Computed values

| Formula | Space group | Case | experimental value | Method | Remark | Result |
|---|---|---|---|---|---|---|
| AgHg2InS4 | I-42m | - | - | PBEsol | - | V/N 24.6 Å³/atom |
| monoclinic Ca2WO5 | C2/c | - | - | HSE06 | - | polycrystalline transverse sound velocity 3.402 km/s; Debye temperature (elastic) 475.0 K |
| lonsdaleite Ge | - | strained +4.5% in shear between [0001] and [11-20] | - | LDA | - | softest optical mode frequency at q = 0 (negative if unstable) 51.24 cm-1 |
| trigonal Al2B | P-3m1 | - | - | PBEsol | - | softest optical mode frequency at q = 0 (negative if unstable) 106.0 cm-1 |
| VCrNi8 | P4/m | - | - | r²SCAN | - | unit cell dimension a 5.553 Å; c-axis lattice parameter 3.447 Å; mass per unit volume 8.942 g cm⁻³; average nearest-neighbor distance ⟨dNN⟩ 2.451 Å; minimum first-shell coordination distance d_min of Cr 2.447 Å; maximum distance from Cr to its first-shell neighbors 2.474 Å |
| Ag2CdSiS4 | Pmn21 | +0.8% biaxial strain in the (010) plane | unstrained Ag2CdSiS4 (Pmn21): band gap = 2.56 eV (powder, diffuse reflectance) | HSE06 | - | computed lowest direct band-gap energy E_dir 2.190 eV; elastic strain energy 0.704 meV atom⁻¹; direction-averaged in-plane stress σip (positive for tension) 0.630 GPa |
| rhombohedral Nb2GaP | R-3m | - | - | PBEsol | - | E_f -0.49 eV/atom |
| rhombohedral TaNb3Se8 | R3m | - | - | rVV10 | - | V/N 22.9 Å³/atom |
| orthorhombic WTiC2 | Amm2 | - | - | r²SCAN | - | electronic density of states near the Fermi level (within about 0.2 eV) 0.397 states/eV per atom |
| C49 HfSi2 | Cmcm | - | - | HSEsol | - | softest optical mode frequency at q = 0 (negative if unstable) 116.4 cm-1 |
| CuFeI4 | I-4 | - | - | MACE-MPA-0 (machine-learned potential) | not the ground state | shear modulus (VRH average) 4.54 GPa; modulus of elasticity (Hill average) 10.40 GPa; second-order elastic constant C11 8.43 GPa; second-order elastic constant C12 0.52 GPa; second-order elastic constant C13 4.16 GPa; second-order elastic constant C33 13.36 GPa |
| orthorhombic Sr2Pd2Ag | Immm | strained +0.75% in shear between [010] and [100] | - | HSE03 | - | electronic density of states near the Fermi level (within about 0.2 eV) 0.286 states/eV per atom; elastic strain energy 0.144 meV atom⁻¹; stress in shear 0.247 GPa |
| rhombohedral Pb3Mg2S3Se2 | R3m | - | - | PBEsol | doubtful | ε(0) 49.3 |
| trigonal Sc3Ag2Al | P-3m1 | - | - | r²SCAN | - | resistivity ρ at 300 K 44.7 μΩ cm |
| rhombohedral MgInCu3Ag | R3m | - | - | r2SCAN+SOC | - | electronic density of states near the Fermi level (within about 0.2 eV) 0.410 states/eV per atom |
| orthorhombic Ti2TaAl5 | Pmm2 | - | - | MS-B86bl | - | E_f -0.35 eV/atom |